First-principles data

## TiIrSi2 [Pmc2_1]
PBE results
average volume per atom: 14 Å^3/atom

## NiAg3Al6 [P-3m1]
r2SCAN results
average volume per atom: 17 Å^3/atom

## In2Ga3P5 [Imm2]
PET-OMAD-S (machine-learned potential) results
average volume per atom: 22 Å^3/atom

## ZrTiSi4 [C2/m]
PBEsol results
average volume per atom: 15 Å^3/atom

## BaSnZr2O6 [Pmm2]
PBE results
average volume per atom: 15 Å^3/atom

## stishovite (SiO2) [P42/mnm]
r2SCAN results
average volume per atom: 8 Å^3/atom
expt.: volume = 7.77 Å³/atom (diffraction)

## Sc2In2AlGaN6 [Cm]
PBEsol results
average volume per atom: 11 Å^3/atom

## rutile SnO2
PBE+D3 results
average volume per atom: 13 Å^3/atom
expt.: volume = 11.91 Å³/atom (diffraction)

## Ag5AuIn2 [C222]
PET-OMat-S (machine-learned potential) results
average volume per atom: 19 Å^3/atom

## BaRh2AsP [I4mm]
PBEsol results
average volume per atom: 20 Å^3/atom

## cubic Ti2C
MACE-MPA-0 (machine-learned potential) results
average volume per atom: 13 Å^3/atom

## Si5C3 [Cm]
PBEsol results
average volume per atom: 13 Å^3/atom

## HfS2 [C2/m]
LDA results
average volume per atom: 21 Å^3/atom

## CdMg3Zn2Se6 [P3m1]
SevenNet-0 (machine-learned potential) results
average volume per atom: 26 Å^3/atom

## Si2CGe [Pmn21]
PET-OMat-S (machine-learned potential) results
average volume per atom: 15 Å^3/atom

## HfTaO4 [P4/mmm]
MACE-MPA-0 (machine-learned potential) results
average volume per atom: 11 Å^3/atom